Computed values

Calculations on intermetallic TiAuTl2 in P4/mmm with LDA yield a formation energy of 0.0 eV atom⁻¹. Calculations on Sn4Si2TeSe in P-6m2 with MS1 yield a formation energy of 0.1 eV atom⁻¹. With LDA, we obtain for AlO (aluminum oxide) in P4_12_12 a harmonic average of the effective mass of holes over crystal directions of 2.003 m₀. Calculations on intermetallic Ti6Co5Ni in Immm with PBEsol yield a formation energy of -0.4 eV atom⁻¹. With PET-OMat-S (machine-learned potential), we obtain for Ta5CoSi2 (tantalum cobalt silicide) in P-4m2 (at the lattice parameters of V5CoSi2) a shear modulus (VRH average) of 191.7 GPa, a Hill Young's modulus E_H of 511.6 GPa, an elastic stiffness coefficient c11 of 925.7 GPa, an elastic stiffness coefficient c12 of 356.7 GPa, an elastic stiffness coefficient c13 of 303.2 GPa and an elastic stiffness coefficient c33 of 870.1 GPa. With OFR2, we obtain for Y2TiIrSi2 (yttrium titanium iridium silicide) in P-4m2 a N(E) within ~0.2 eV of E_F of 0.672 states/eV per atom, a near-E_F spin polarization of 6.45 % and a highest spin moment of any atom of 0.288 μ_B. Calculations on MgS (magnesium sulfide) in P6_3mc with HSE06 yield an atomic volume of 23 Å³/atom. As measured, MgS (Fm-3m) has a volume of 17.61 Å³/atom (diffraction). Calculations on Ga2S3 (gallium sulfide) in I4_1md (-2% uniaxial deformation along [001]) with PBEsol+D3 (remark: doubtful) yield an electron effective mass of 0.55 m₀. With r2SCAN+D3(BJ), we obtain for HgInTeI in P3m1 (under biaxial strain of +1.6% in the (0001) plane) a harmonic average of the effective mass of holes over crystal directions of 0.335 m₀, an E_strain of 2.673 meV atom⁻¹ and an average in-plane stress (tensile positive) of 0.714 GPa. With r2SCAN, we obtain for FePtPdNi in P2/m an a-axis lattice constant of 4.542 Å, a unit-cell parameter b of 2.708 Å, a lattice parameter c of 4.715 Å, a volumetric mass density of 12.77 g cm⁻³, a mean NN distance of 2.619 Å and a conventional-cell β of 111.1 deg. With r2SCAN+D3(BJ), we obtain for Bi2SbGaS6 in R3m a calculated lowest direct band-gap energy E_dir of 0.884 eV. Calculations on WCr2PtN (tungsten chromium platinum nitride) in P4/mmm with PBEsol yield an atomic volume of 12 Å³/atom. Calculations on intermetallic Co3GaAl2 in I4/mmm (67% unlike-species pairs, I4/mmm ordering) with SevenNet-0 (machine-learned potential) yield an atomic volume of 12 Å³/atom. With DD-RSH-CAM, we obtain for PbZrO3 (lead zirconium oxide) in R-3 a calculated lowest direct band-gap energy E_dir of 5.424 eV. Calculations on intermetallic FeMnPt3Ni in P4mm (at 6 GPa) with WC (remark: not the ground state) yield a N(E) within ~0.2 eV of E_F of 1.249 states/eV per atom, a near-E_F spin polarization of 9.14 % and a highest spin moment of any atom of 3.180 μ_B. Calculations on half-Heusler VCoGe with PET-OMat-S (machine-learned potential) yield an atomic volume of 14 Å³/atom. Calculations on Bi2Te3 (bismuth telluride) in Fdd2 (under biaxial strain of -1% in the (100) plane) with HSE06 yield a calculated bandgap energy of 0.6 eV. Experiment gives unstrained Bi2Te3 (phase not stated) a band gap of 0.13 eV (single crystal, 298 K, indirect, from absorption edge shape, optical transmission). Calculations on Al5N3PAs in Imm2 with PET-MAD-S 1.6 (machine-learned potential) yield a lowest zone-center optical phonon frequency (negative if imaginary) of 90.66 1/cm. With PBEsol, we obtain for NbNi3Ge2 (niobium nickel germanide) in P6_3/mmc a N(E) within ~0.4 eV of E_F of 0.649 states/eV per atom. Calculations on Ti3Nb2V2N7 (titanium niobium vanadium nitride) in R3m with PET-MAD-S 1.6 (machine-learned potential) yield a shear modulus (VRH average) of 128.2 GPa, a Hill Young's modulus E_H of 332.1 GPa, an elastic stiffness coefficient c11 of 417.9 GPa, an elastic stiffness coefficient c12 of 161.2 GPa, an elastic stiffness coefficient c13 of 221.6 GPa and an elastic stiffness coefficient c33 of 398.5 GPa. With MACE-MPA-0 (machine-learned potential), we obtain for ordered Ta3W0.5Mo0.5 in Cmmm a ΔE relative to the I4/mmm configuration of -1.800 meV atom⁻¹. With GFN1-xTB (tight binding), we obtain for ZrNbSe4 (zirconium niobium selenide) in P2/m (-1.5% uniaxial deformation along [001]) (remark: doubtful: it relaxed to a cell whose proportions differ from the given one's by over 8%) an atomic volume of 20 Å³/atom. Calculations on intermetallic MoPt5Cu4 in P4/mmm (+2% (001) biaxial strain, out-of-plane dimension fixed) with r2SCAN yield a mean NN distance of 2.680 Å, a shortest Mo–X distance (X in the first shell) of 2.756 Å and a largest Mo–ligand distance in the first coordination shell of 2.820 Å. With PET-OMat-S (machine-learned potential), we obtain for HfTi2Si3 (hafnium titanium silicide) in P-1 a shear modulus (VRH average) of 86.97 GPa, a Hill Young's modulus E_H of 218.0 GPa, a ΔE relative to the C2 configuration of -1.946 meV atom⁻¹, a Poisson's ratio (Voigt–Reuss–Hill average) of 0.253, a speed of sound (longitudinal, polycrystalline) of 6.466 km s⁻¹ and a polycrystalline transverse sound velocity of 3.716 km s⁻¹.